| compound | symmetry | case | method | remark | highest phonon wavenumber at q = 0 (without LO–TO splitting) [cm^-1] | measured |
|---|---|---|---|---|---|---|
| Ag1 Mn1 O2 | C2/m | +2% biaxial strain in (100), no Poisson relaxation | HSE | not the ground state; without LO-TO splitting | 637 | - |
| Cd1 Hg3 S1 Te3 | Amm2 | biaxially strained by +1.6% in the (001) plane | GGA-PBEsol | without LO-TO splitting | 218 | - |
| Co6 Sc3 Ti1 Zr2 | Cmmm | - | GGA-PBEsol | without LO-TO splitting | 293 | - |
| D0a NbNi3 | - | +1.6% biaxial strain in (010), no Poisson relaxation | GGA-PBEsol | without LO-TO splitting | 256 | - |
| Ni1 Pt2 Ru3 | P4/mmm | biaxially strained by +0.75% in the (100) plane | HSE | without LO-TO splitting | 257 | - |
| Cd3 Mg1 S4 | R3m | biaxially strained by -3% in the (10-10) plane | GGA-PBEsol | without LO-TO splitting | 373 | - |
| As2 Br1 Cl1 Sr4 | P2/m | +2% biaxial strain in (100), no Poisson relaxation | r²SCAN | without LO-TO splitting | 170 | - |
| Bi1 Cs1 H1 Y1 | P3m1 | - | r²SCAN+D3(BJ)-ATM | without LO-TO splitting | 1269 | - |
| B1 Zr2 | R-3m | - | PET-OMAD-S (machine-learned potential) | without LO-TO splitting | 738 | - |
| In1 Mo1 O4 | Cmmm | - | r²SCAN | without LO-TO splitting | 799 | - |
| Mn1 Ni4 Pt1 | Cmmm | uniaxial strain ∥ [100]: -1.5% | r²SCAN | without LO-TO splitting | 270 | - |
| As2 Mg2 Na1 Rb1 | P4mm | - | GGA-PBEsol | without LO-TO splitting | 298 | - |
| NaH3N3C3O3Cl | R3m | biaxially strained by -1.5% in the (0001) plane | r²SCAN | without LO-TO splitting | 3282 | - |
| La2SH4 | R-3m | - | r²SCAN | without LO-TO splitting | 1108 | - |
| Ag1 Bi2 La1 | P4/nmm | - | N12 | doubtful: it relaxed to a cell whose proportions differ from the given one's by over 8%; without LO-TO splitting | 134 | - |
| Cu1 Na2 O2 Rb1 | I4/mmm | - | GGA-PBEsol | without LO-TO splitting | 619 | - |
| Ti3Mn | Immm | - | HSE | without LO-TO splitting | 299 | - |
| calcium sulphate (CaSO4) | Pmn21 | - | GGA-PBEsol | without LO-TO splitting | 1130 | CaSO4 (Cmcm): highest zone-centre phonon = 1160 cm⁻¹ (Raman) |
| Al3 Ga2 In1 P6 | P-4m2 | - | GGA-PBEsol | without LO-TO splitting | 456 | - |
| Se1 Ti3 | R-3c | - | GGA-PBEsol | without LO-TO splitting | 367 | - |
| Al3 Fe4 | I4/mmm | +4.5% axial strain along [001] at fixed cross-section | r²SCAN | without LO-TO splitting | 321 | - |
| C1 Mn2 | I4/mcm | - | GGA-PBEsol | without LO-TO splitting | 507 | - |
| Hg5 Se3 Te2 | R3m | - | GGA-PBEsol | without LO-TO splitting | 169 | - |
| C2 Ca1 Ni1 | Amm2 | - | HSE | without LO-TO splitting | 1588 | - |